In experiments on Y3Fe5O12 (Ia-3d), the volume is 11.79 Å³/atom (diffraction). Within PBE+U, YIG (Y3Fe5O12) is found to have a volume of 12.2 Å³/atom.

cubic antiperovskite MgNi3C was studied in vdW-DF2, where its volume equals 11.9 Å³/atom.

In experiments on Sb5O7I (P21/c), the volume is 19.20 Å³/atom (diffraction). Sb5O7I in P2_1/c, no. 14 was studied in r²SCAN0, where its volume equals 19.9 Å³/atom.

In experiments on YSi2 (P6/mmm), the volume is 17.53 Å³/atom (diffraction). YSi2 in P6/mmm was studied in r²SCAN+rVV10, where its volume equals 18.9 Å³/atom.

In the lab, Lu2O3 (Ia-3) shows a volume of 14.04 Å³/atom (diffraction). Lu2O3 in Ia-3, no. 206 was studied in r²SCANh, where its volume equals 13.9 Å³/atom.

Pd2HfIn in Fm-3m was studied in PBE0, where its volume equals 17.6 Å³/atom.

When Tl2Te (C2/c) is measured, the volume is 32.68 Å³/atom (293 K, diffraction). Within PET-MAD (a learned potential that was trained on r²SCAN), at its own relaxed structure and not DFT's, Tl2Te in C2/c is found to have a volume of 35.0 Å³/atom.

Measurements on Cs3Sb2Br9 (P-3m1) find a volume of 37.80 Å³/atom (diffraction). Cs3Sb2Br9 in P-3m1, no. 164 was studied in HSE06+D3, where its volume equals 36.1 Å³/atom.

In the lab, CsGeI3 (R3m) shows a volume of 42.79 Å³/atom (293 K, diffraction). Within DFT (LDA), CsGeI3 in R3m, no. 160 is found to have a volume of 38.3 Å³/atom.

In experiments on TiCoSn (F-43m), the volume is 17.97 Å³/atom (diffraction). Within HSE06+D3, half-Heusler TiCoSn is found to have a volume of 16.8 Å³/atom.

Experimentally, Ge (Fd-3m) has a volume of 22.64 Å³/atom (298 K, diffraction). Within revPBE, diamond-cubic Ge is found to have a volume of 24.4 Å³/atom.

In the lab, K3B6O10Br (R3m) shows a volume of 13.12 Å³/atom (296 K, diffraction). Within optB88-vdW, K3B6O10Br in R3m is found to have a volume of 13.1 Å³/atom.

Experimentally, V (Im-3m) has a volume of 13.73 Å³/atom (diffraction). Within HSE06+D3, bcc V is found to have a volume of 12.5 Å³/atom.

Experiment gives NaCaB5O6(OH)6·5H2O (P-1) a volume of 8.61 Å³/atom (diffraction). NaCaB5O6(OH)6·5H2O in P-1, no. 2 was studied in r²SCAN+rVV10, where its volume equals 8.2 Å³/atom.

Within DFT (r2SCAN), CsOH in Cmc2_1, no. 36 is found to have a volume of 18.6 Å³/atom.

Experiment gives InAs (F-43m) a volume of 27.79 Å³/atom (diffraction). zinc-blende InAs in F-43m, no. 216 was studied in hybrid DFT (HSE06), where its volume equals 28.5 Å³/atom.

When BiCu3O2(SeO3)2Cl (Pmmn) is measured, the volume is 14.73 Å³/atom (diffraction). BiCu3O2(SeO3)2Cl in Pmmn was studied in r²SCANh, where its volume equals 14.8 Å³/atom.

Measurements on SrB4O7 (Pmn21) find a volume of 8.42 Å³/atom (diffraction). SrB4O7 in Pmn2_1, no. 31 was studied in r²SCAN0, where its volume equals 8.2 Å³/atom.

Within rVV10, EuCdGeS4 in Ama2 is found to have a volume of 24.1 Å³/atom.

In the lab, LiCrGe2O6 (P21/c) shows a volume of 10.79 Å³/atom (295 K, diffraction). LiCrGe2O6 in P21/c was studied in HSE06+D3, where its volume equals 10.6 Å³/atom.

Experiment gives Na2SrGeS4 (R3c) a volume of 23.15 Å³/atom (296 K, diffraction). Within PBE+D3, Na2SrGeS4 in R3c, no. 161 is found to have a volume of 22.6 Å³/atom.

NiPS3 in C2/m, no. 12 was studied in DFT-PBE, where its volume equals 21.5 Å³/atom.

Experiment gives GaNb4S8 (F-43m) a volume of 19.15 Å³/atom (50 K, diffraction). lacunar spinel GaNb4S8 was studied in SCAN, where its volume equals 19.4 Å³/atom.

Experimentally, BiOI (P4/nmm) has a volume of 24.34 Å³/atom (295 K, diffraction). Within r²SCAN+rVV10, tetragonal BiOI is found to have a volume of 24.5 Å³/atom.